With AM05, we obtain for Sr2MgCd3Sb2Bi2 (Cm, no. 8) (remark: doubtful: it includes the strain energy of another functional's geometry) a formation energy of -0.49 eV per atom.
Calculations on the Sr2MnTeO6(100) surface (I4/m, no. 87) (8.4 Å film) with r²SCAN (remark: not the ground state) yield a magnetic moment of 0.37 μB per atom.
Calculations on an ultrathin sheet of InSeF (C2/m, no. 12) (1 layer) with r²SCAN+rVV10 yield an electron affinity of 4.07 eV.
With HISS+SOC, we obtain for the (110) surface of Bi2SeO6 (Ccce) (8.0 Å film) (remark: doubtful: it includes the strain energy of another functional's geometry) a surface energy of 0.11 J/m².
Calculations on Rb5CuO2Te (P4/mmm) with SCAN yield a volume of 32.6 Å³ per atom.
With r²SCAN, we obtain for Ru replacing In in blue gold (AuIn2) (6.25% Ru) a lattice constant a of 6.513 Å, a mean distance from the doped site to its 4 nearest neighbours of 2.823 Å and a change in volume per atom of -2.354 %.
Calculations on the Ag3Te2(001) surface (P-42_1m, no. 113) (10.2 Å film) with AM05 (remark: doubtful: it includes the strain energy of another functional's geometry) yield a surface energy of 0.27 J/m².
Calculations on Sc4Rh2Ga (R-3m, no. 166) with PET-MAD-S 1.6 (machine-learned potential) yield a bulk modulus of 99 GPa.
Calculations on HgZn4STe4 (Imm2, no. 44) with r²SCAN yield a formation energy of -0.53 eV per atom.
With BLYP, we obtain for Cu2GeSSe2 (Imm2, no. 44) (remark: doubtful: it includes the strain energy of another functional's geometry) a formation energy of -0.22 eV per atom.
Calculations on rock-salt magnesium telluride with HSE yield a volume of 26.0 Å³ per atom. Experiment gives MgTe (P63mc) a volume of 33.00 Å³/atom (diffraction).
With r²SCAN, we obtain for the V2Mo2Al3(0001) surface (R-3m, no. 166) (6.1 Å film) a density of states within about 0.2 eV of the Fermi level of 0.822 states/eV per atom.